Within r2SCAN with HSE06 band edges, a substitutional N impurity at the O site in Sm(SeO<sub>3</sub>)Cl (space group Pnma, #62) (defect on 8d at 0.14, 0.58, 0.07, atomic chemical potentials from the phases the material would decompose to) is found to have an E<sub>form</sub> (E<sub>F</sub> at midgap) of 3.61 eV.
Within r2SCAN, a neutral Cu vacancy in Sr2CuFeO3S (space group P4/nmm) (Cu-rich) is found to have a formation energy E<sub>f</sub> of 0.13 eV.
Within HSE06, the Ba<sub>3</sub>LaRu<sub>2</sub>O<sub>9</sub> (10-10) surface (space group P6<sub>3</sub>/mmc, #194) (half a plane of Ba<sub>2</sub>La<sub>2</sub> termination above O, from the bulk band edges) is found to have an electron affinity (EA) of 1.25 eV.
the AgCd<sub>2</sub>GaSe<sub>4</sub> (001) surface (space group I-42m, #121) (half a plane of Cd termination above 2 Se, from the bulk band edges) was studied in HSE06, where its valence band maximum below the vacuum level equals 5.81 eV.
Within r2SCAN+rVV10 with HSE06 band edges, H in an interstitial position in CsHoCdTe<sub>3</sub> (space group Cmcm, #63) (remark: further charges may be stable; 4f levels left out) is found to have an E(+/-) - E<sub>VBM</sub> of 0.95 eV and an E<sub>CBM</sub> - E(+/-) of 1.25 eV.
Within HSE06, a substitutional S impurity at the O site paired with a substitutional W impurity at the Hf site in monoclinic HfO<sub>2</sub> (space group P2<sub>1</sub>/c, #14) (remark: a level of S_O–W_Hf may be missing) is found to have an E(4+/2+) - E<sub>VBM</sub> of 1.49 eV, an E<sub>CBM</sub> - E(4+/2+) of 4.19 eV, an E(2+/+) - E<sub>VBM</sub> of 2.75 eV, an E<sub>CBM</sub> - E(2+/+) of 2.94 eV, an E(+/0) - E<sub>VBM</sub> of 3.24 eV and an E<sub>CBM</sub> - E(+/0) of 2.44 eV.
Within HSE06, a randomly substituted solid solution of Cd<sub>0.875</sub>Sn<sub>0.125</sub>Se (space group P6<sub>3</sub>mc, #186) (remark: The cell didn't keep the structure that is given, since its atoms moved up to 0.9 Å from their sites, so its values are those of a distorted form) is found to have a calculated VBM–CBM gap of 1.32 eV.
Within r2SCAN, the Mg<sub>2</sub>TiRh<sub>5</sub>B<sub>2</sub> (110) surface (space group P4/mbm, #127) (half a plane of Ti termination above MgRh<sub>2</sub>) is found to have an E<sub>surf</sub> of 2.33 J/m².
The (100) surface of Y(SeO3)F (space group P21/m) (ending in F over Se) was studied in r2SCAN, where its tensile surface stress τ averaged over in-plane directions equals 0.8 N/m.
Within r2SCAN, the (001) surface of CaAuAl (space group Pnma) (ending in Ca over Au) is found to have a tensile surface stress τ averaged over in-plane directions of 1.0 N/m.
Within r2SCAN, the Ti<sub>6</sub>Mo<sub>2</sub>Zn (40-3) surface (space group C2/m, #12) (Ti<sub>6</sub>Mo<sub>2</sub>Zn termination above Ti<sub>6</sub>Mo<sub>2</sub>Zn) is found to have a change in distance of the outermost Mo atoms from the slab midplane on relaxation of -0.17 angstrom and a change in distance of the outermost Zn atoms from the slab midplane on relaxation of -0.23 angstrom.
H in an interstitial position in Bi<sub>3</sub>InSn<sub>2</sub>Se<sub>8</sub> (space group C2/m, #12) (at the chemical potential limit most favorable to the defect) was studied in r2SCAN+rVV10 with HSE06 band edges, where its E<sub>form</sub> (E<sub>F</sub> at midgap) equals 1.08 eV.
The (001) surface of Ta6S (space group C2/c) (ending in TaS over Ta) was studied in r2SCAN, where its E<sub>surf</sub> equals 1.92 J/m².
Within r2SCAN, the SrHfO<sub>3</sub> (001) surface (space group Cmcm, #63) (Sr<sub>2</sub>O<sub>2</sub> termination above O, from the bulk band edges) is found to have a valence band maximum below the vacuum level of 4.34 eV.
the Sc<sub>2</sub>Se<sub>2</sub>S (131) surface (space group C2/m, #12) (S termination above Sc<sub>4</sub>Se<sub>4</sub>) was studied in r2SCAN, where its E<sub>surf</sub> equals 0.51 J/m².
Within r2SCAN, the (10-10) surface of Nb10Si7 (space group P-31m) (ending in 2 Si over 2 Nb) is found to have a change in distance of the outermost Si atoms from the slab midplane on relaxation of -0.02 angstrom.
Within r2SCAN+rVV10, PtO<sub>2</sub> (space group Cmce, #64) is found to have a calculated E<sub>g</sub>^dir of 2.15 eV and a bandgap calculated with spin–orbit coupling (SOC) of 1.78 eV. Experiment gives PtO2 (P-3m1) a band gap of 1.3 eV (film, optical).
Within r2SCAN, the (100) surface of SmNiO3 (space group Pnma) (ending in 2 O over Sm) (remark: 4f moments left out) is found to have a magnetic moment within the atomic spheres of the uppermost Ni atoms of 0.83 μB.
Interstitial H in AgZnVO4 (space group I-4) (in equilibrium with the phases into which the crystal would decompose) was studied in r2SCAN with HSE06 band edges, where its E<sub>form</sub> (E<sub>F</sub> at midgap) equals 1.15 eV.
the CeSb<sub>2</sub> (111) surface (space group Cmce, #64) (Sb termination above Ce and Ce) was studied in r2SCAN+rVV10, where its change in distance of the outermost Sb atoms from the slab midplane on relaxation equals -0.08 angstrom.
Within r2SCAN, a substitutional Mg impurity at the Zn site paired with an In vacancy defect in InGaZnO<sub>4</sub> (space group P2/m, #10) (chemically ordered alloy) (remark: the host may rearrange around Mg_Zn–v_In(0); Mg_Zn–v_In(-2) can rearrange into a lower defect; Mg_Zn–v_In can rearrange into a lower defect) is found to have an E(0/2-) - E<sub>VBM</sub> of 0.17 eV.
Within r2SCAN with HSE06 band edges, As on Cd's site in chalcopyrite CdSiAs2 (space group I-42d) is found to have a zero-phonon line (ZPL) for hole capture at q = 0 of 0.87 eV, a relaxation energy for hole capture in charge state 0 of 0.38 eV, a mean phonon energy ħω for hole capture at q = 0 of 20 meV, a lower bound on the Huang–Rhys factor S for hole capture in charge state 0 of 19.1, a classical activation energy for non-radiative capture of a hole by the defect with charge 0 of 0.16 eV and a PL band maximum ħω_max for radiative capture of a VBM hole in charge state 0 of 0.49 eV.
the C<sub>22</sub>H<sub>20</sub>CuN<sub>4</sub>O<sub>6</sub> (001) surface (space group P-1, #2) (H (out of CH) termination above O, H, CN (out of C<sub>2</sub>N), C, H, C, C (out of C<sub>2</sub>N), H, C (out of CH) and H) was studied in r2SCAN+rVV10, where its E<sub>surf</sub> equals 0.18 J/m².
Within HSE06, the CuAl<sub>5</sub>S<sub>8</sub> thiospinel (110) surface (S (out of AlS<sub>2</sub>) termination above AlS (out of AlS<sub>2</sub>) and CuAl<sub>3</sub>S<sub>4</sub>, from the bulk band edges) is found to have an electron affinity (EA) of 3.94 eV.
the TmBe<sub>13</sub> (110) surface (space group Fm-3c, #226) (Be termination above 2 Be) was studied in r2SCAN, where its WF equals 5.20 eV.
the TiRhIrZn (100) surface (space group F-43m, #216) (half a plane of RhIr termination above TiZn) was studied in r2SCAN, where its tensile surface stress τ averaged over in-plane directions equals 2.5 N/m.
A substitutional Cr impurity at the Sc site in BaCuScTe<sub>2</sub>Se (space group Cmcm, #63) (at the chemical potential limit most favorable to the defect) was studied in r2SCAN+rVV10 with HSE06 band edges, where its E<sub>f</sub>(q = 0, E<sub>F</sub> = E<sub>VBM</sub>) equals 0.65 eV and its E<sub>f</sub>(q = -1, E<sub>F</sub> = E<sub>VBM</sub>) equals 1.43 eV.
The Ca_Nb–Nb_Ca double antisite in Ca<sub>4</sub>Nb<sub>2</sub>O<sub>9</sub> (space group P2<sub>1</sub>/c, #14) (charge: 0) was studied in r2SCAN, where its antisite pair formation energy (nearby sites) equals 2.04 eV.
Within r2SCAN+rVV10 with HSE06 band edges, 1T-ZrS<sub>2</sub> is found to have an n-type pinning energy below the conduction band minimum of -0.90 eV.
Within r2SCAN+rVV10 with HSE06 band edges, a substitutional Tb impurity at the Mg site in MgGa<sub>2</sub>SnAs<sub>4</sub> (space group I-42m, #121) (at the chemical potential limit most favorable to the defect) is found to have an E<sub>form</sub> (E<sub>F</sub> at midgap) of 1.99 eV.
Within HSE06, the LaTaO<sub>4</sub> (11-1) surface (space group C2/c, #15) (O termination above La, from the bulk band edges) is found to have a valence band maximum below the vacuum level of 6.19 eV.
the La<sub>2</sub>HfO<sub>5</sub> (101) surface (space group Pnma, #62) (half a plane of O termination above Hf) was studied in r2SCAN, where its height of occupied surface states above the valence-band maximum (VBM) equals 0.86 eV, its depth of empty surface states below the conduction band minimum equals 0.35 eV and its tensile surface stress τ averaged over in-plane directions equals 1.7 N/m.